crystal & space group & functional & remark & ΔEf [eV atom⁻¹] & lab value \\
\hline
Ti3WNi2 & P4/mmm & DFT-PBEsol & - & -0.26 & - \\
BaSrAu3 & Amm2 & DFT-PBEsol & - & -0.68 & - \\
Zr10Ga6C & P-31m & BEEF-vdW & doubtful: it includes the strain energy of another functional's geometry & -0.59 & - \\
MnFeSi & P-62m & DFT-PBEsol & - & -0.40 & - \\
Cs2TcBr6 & Fm-3m & optB88-vdW & doubtful: it includes the strain energy of another functional's geometry & -1.40 & - \\
Zr6MoRh & I4/mmm & hybrid DFT (HSE06) & doubtful: it includes the strain energy of another functional's geometry & -0.22 & - \\
BiBr3 & R-3 & DFT (LDA) & - & -1.11 & BiBr3 (P21/c): formation enthalpy -276 kJ/mol (at 298 K) \\
MgHgZn2Se4 & Cm & vdW-DF-C09 & - & -0.66 & - \\
TiWRu6Al4 & Pmmm & PET-OMat-S (machine-learned potential) & - & -0.61 & - \\
dicobalt boride & I4/mcm & RPA@PBEsol & doubtful: it includes the strain energy of another functional's geometry & -0.16 & - \\
Sn4Sb2Te5Se3 & P1 & DFT-PBEsol & - & -0.19 & - \\
RhNi4Cu15 & P4/mmm & rev-vdW-DF2 & doubtful: it includes the strain energy of another functional's geometry & 0.02 & - \\